Q: What does PBE give for NaCl-type SnP?
A: The bulk modulus is 75 GPa.

In experiments on CsCu2Br3 (Cmcm), the optical gap is 3.89 eV (powder, photoluminescence excitation peak at room temperature).
Task: estimate the r2SCAN result for CsCu2Br3 in Cmcm.
Answer: calculated band gap 1.90 eV

Task: estimate the PBEsol result for MgNb2O5 in Cmcm (remark: doubtful: the gap is so narrow that the bands may be crossed or inverted).
Answer: calculated band gap 0.07 eV

Q: What does CHGNet 0.3.0 (machine-learned potential) give for FeAl in Pm-3m (+2.4% biaxial strain in the (001) plane, other dimensions held) (remark: without LO-TO splitting)?
A: The highest zone-center phonon frequency is 242 cm⁻¹.

Q: What does r2SCAN give for Ge3SiO8 in P2 (-0.5% biaxial strain in the (001) plane)?
A: The volume is 8.7 Å³ per atom.

Q: What does PBEsol give for tetragonal In2AsSb in P-4m2, No. 115?
A: The density of states within about 0.2 eV of the Fermi level is 0.408 states/eV per atom.

Task: estimate the PBEsol result for rhombohedral HgAlO2 in R-3m, No. 166.
Answer: volume 11.6 Å³ per atom

Task: estimate the LDA result for cubic TaNiSi in F-43m, No. 216.
Answer: density of states within about 0.2 eV of the Fermi level 0.723 states/eV per atom, mean Fermi velocity 3.857 10⁵ m/s, shear modulus (Hill average) 86.30 GPa, Young's modulus (Hill average) 229.0 GPa, elastic constant C11 330.9 GPa and elastic constant C12 164.8 GPa

Task: estimate the rev-vdW-DF2 result for hexagonal SbBN2 in P-6m2, No. 187.
Answer: volume 13.8 Å³ per atom

Task: estimate the PBE+D3(BJ) result for hexagonal BiVP2Br2 in P-6m2, No. 187.
Answer: volume 23.7 Å³ per atom

Task: estimate the PBEsol result for VPt2S3Se3 in P3m1 (remark: doubtful: it includes the strain energy of another functional's geometry).
Answer: formation energy -0.48 eV per atom

Task: estimate the GW (G0W0 from PBE) result for Ruddlesden-Popper Sr2TiO4 (15 GPa).
Answer: calculated smallest direct gap 4.103 eV

Task: estimate the PET-OMat-S (machine-learned potential) result for MgPb2S2Se in Imm2.
Answer: lowest optical phonon at the zone centre (negative if imaginary) -126.4 cm⁻¹

Task: estimate the RPBE result for InAl5N6 in P3m1 (+1.8% shear strain between [0001] and [11-20]).
Answer: mean electron effective mass 0.41 electron masses

Q: What does PBE give for trigonal CoBr2 in P-3m1, No. 164?
A: The net magnetic moment is 1.00 μB per atom.

Task: estimate the PBEsol result for orthorhombic Li2PNO2 in Cmc21, No. 36.
Answer: lowest optical phonon at the zone centre (negative if imaginary) 195.3 cm⁻¹, mean electronic relative permittivity 3.027 and long-wavelength refractive index (mean over directions) 1.740

Q: What does r2SCAN give for tetragonal Ca2TiZrO6 in P4/mmm, No. 123 (cell parameters taken from Pb2TiZrO6)?
A: The mean distance to the nearest neighbour is 2.160 Å and the mean distance from the Ca site to its 12 nearest neighbours is 2.865 Å.

Q: What does PBE give for YSc2N3 in C2/m (+0.75% uniaxial strain along [010])?
A: The density of states within about 0.4 eV of the Fermi level is 0.038 states/eV per atom.

Q: What does PET-OMAD-S (machine-learned potential) give for trigonal InGa2PAs2 in P3m1, No. 156?
A: The volume is 23.6 Å³ per atom.

As measured, Rh2FeSn (I4/mmm) has a saturation moment per atom of 0.925 μB.
Q: What does PBEsol give for cubic Rh2FeSn in Fm-3m, No. 225?
A: The net magnetic moment is 0.90 μB per atom.

Q: What does PBEsol give for orthorhombic GeSiO4 in Pmn21, No. 31 (+2.4% (001) biaxial strain)?
A: The calculated smallest direct gap is 2.516 eV.

Q: What does r2SCAN give for δ-TiH2 in Fm-3m, No. 225 (3 GPa)?
A: The density of states within about 0.2 eV of the Fermi level is 0.538 states/eV per atom and the mean Fermi velocity is 2.016 10⁵ m/s.

Task: estimate the LDA result for a 2D slab of HfSSe (under an in-plane biaxial strain of -1%).
Answer: ionization potential 5.92 eV

Task: estimate the LDA result for tetragonal NaHgCl2 in P4/mmm, No. 123.
Answer: volume 22.6 Å³ per atom

Task: estimate the LDA (VWN) result for rhombohedral HfTaC2 in R-3m, No. 166.
Answer: density of states within about 0.2 eV of the Fermi level 0.280 states/eV per atom and mean Fermi velocity 7.396 10⁵ m/s

Task: estimate the PBEsol result for tetragonal Ca2ZrRuO6 in P4/mmm, No. 123.
Answer: density of states within about 0.2 eV of the Fermi level 0.351 states/eV per atom, spin polarisation near the Fermi level -8.60 % and largest spin moment on one atom 1.249 μB

Q: What does WC give for rock-salt LuBi (uniaxially strained by +1.6% along [111]) (remark: without LO-TO splitting)?
A: The highest zone-center phonon frequency is 121 cm⁻¹.

Q: What does r2SCAN give for tetragonal Al5P4As in I-4, No. 82 (remark: doubtful)?
A: The mean electron effective mass is 0.32 electron masses.

Task: estimate the PBEsol result for cubic GeCo in Pm-3m, No. 221 (FM).
Answer: largest spin moment on one atom 0.842 μB

Q: What does rev-vdW-DF2 give for orthorhombic B2NAs in Pmm2, No. 25 (remark: doubtful)?
A: The lattice constant b is 7.148 Å.

Experiment gives C (Fd-3m) an electronic permittivity of 5.7 (diamond) and a refractive index of 2.417 (diamond, visible light). Experiment gives C (graphite, P63/mmc) a size of the birefringence of 0.5 (single crystal).
Task: estimate the LDA result for cubic diamond (C).
Answer: mean electronic relative permittivity 5.765, long-wavelength refractive index (mean over directions) 2.401 and birefringence (extraordinary less ordinary index) 0.000

As measured, ZnO (F-43m) has a band gap of 3.27 eV (zinc blende).
Task: estimate the GW (G0W0 from PBE) result for ZnO in F-43m.
Answer: calculated band gap 1.67 eV